Simulation summary

## hexagonal Al4SiC4 in #186, ε_[1-100] = +3%, uniaxial
DFT-PBEsol results
volume per atom: 11.4 Å³ per atom
experiment: unstrained Al4SiC4 (P63mc): volume = 11.20 Å³/atom (298 K, diffraction)

## cubic GaMg3C in #221
vdW-DF2 results
lowest optical phonon frequency at Γ (imaginary shown as negative): 120.9 cm⁻¹

## RuCu3Al4 in Cmmm
hybrid DFT (HSE06) results
calculated E_gap: 0.00 eV

## cubic AlIrOsTi in #216
B3LYP results
calculated E_gap: 1.32 eV

## orthorhombic MoTa in #74
DFT (r2SCAN) results
volume per atom: 16.7 Å³ per atom

## α-mercury sulfide, ε_[0001] = +1.5%, uniaxial
GW (G0W0 from HSE06) results
calculated Eg (direct): 2.681 eV
experiment: unstrained HgS (hexagonal, P3121): band gap = 2.0 eV (300 K)

## ZrTi3B4 in Pmm2
optB86b-vdW results
remark: doubtful: it includes the strain energy of another functional's geometry
ΔEf: -0.79 eV atom⁻¹

## tetragonal Sn2YAl in #139
MS-PBEl results
remark: doubtful: it includes the strain energy of another functional's geometry
ΔEf: -0.45 eV atom⁻¹

## AgCd2GaTe4 in Pmn21
DFT-PBEsol results
bulk modulus K: 44 GPa

## tetragonal PdTiZr in #129, +1.6% biaxial (001) strain at constant perpendicular cell length
hybrid DFT (HSE06) results
D(E) averaged from about 0.2 eV below to about 0.2 eV above EF: 0.570 states/eV per atom
strain-induced change in total energy: 8.392 meV/atom
mean in-plane stress σ∥ (positive = tensile): 4.573 GPa

## monoclinic PtPdTa10 in #12
hybrid DFT (HSE06) results
ΔEf: -0.20 eV atom⁻¹

## NiRhAl2 in I-4m2
MACE-MPA-0 (machine-learned potential) results
elastic stiffness coefficient c11: 189.1 GPa
elastic stiffness coefficient c12: 226.5 GPa
elastic stiffness coefficient c13: 119.3 GPa
elastic stiffness coefficient c33: 264.1 GPa
elastic stiffness coefficient c44: 55.75 GPa